Calculated properties

| Compound | Symmetry | Case | measured | Functional | Remark | Calculated band gap [eV] |
|---|---|---|---|---|---|---|
| lautite (CuAsS) | Pnma | (100) surface, 11.2 Å film | - | DFT (r2SCAN) | - | 0.3 |
| NiIr3 | Pm-3m | - | - | DFT (r2SCAN) | - | 0.0 |
| In4Te3S | - | two-dimensional structure | - | DFT (LDA) | - | 1.4 |
| GeSnSiN4 | Pm | - | - | DFT (PBEsol) | - | 1.7 |
| FeCoTe2 | Imm2 | (100) surface, 3.9 Å film | - | RPBE | doubtful | 0.0 |
| chalcostibite CuSbS2 | - | - | optical gap = 1.4 eV (taken as an indirect edge, at an unstated temperature, by diffuse reflectance, on a powder) | hybrid DFT (HSE06) | - | 1.7 |
| Ba2HfO4 | I4/mmm | (001) surface, 20.3 Å film | - | HSE06@PBE | - | 4.0 |
| LaOs2Si2 | I4/mmm | - | - | WC | - | 0.0 |
| MgCdZn2O4 | Amm2 | (010) surface, 11.8 Å film | - | vdW-DF | - | 0.0 |
| CaMg2Sb2 | P-3m1 | (0001) surface, 15.2 Å film | - | HSE06@PBE | - | 1.9 |
| CuPt-ordered InGaP2 | R3m | (11-20) surface, 4.1 Å film | bulk Ga0.5In0.5P (CuPt-ordered, R3m): band gap = 1.85 eV (298 K, ordered alloy, smallest gap observed) | HSE06@PBE | - | 2.6 |
| zinc-blende AlSb | - | - | band gap = 1.58 eV (zincblende, 300 K) | DFT (LDA) | - | 1.1 |
| ZrSiC2 | P63mc | (11-20) surface, 6.6 Å film | - | DFT (PBEsol) | doubtful: the cells may differ in a second way, such as a distortion that only some of them made, so their differences needn't come from the stated change | 0.7 |
| PtAuSn2 | P-3m1 | - | - | DFT (PBE) | - | 0.0 |
| YInScAlN4 | Cm | (010) surface, 3.5 Å film | - | DFT (PBE) | - | 1.5 |
| costibite CoSbS | Pmn21 | (100) surface, 9.0 Å film | bulk CoSbS (phase not stated): band gap = 0.69 eV (from high-temperature resistivity, resistivity Arrhenius fit) | DFT (PBEsol) | - | 0.0 |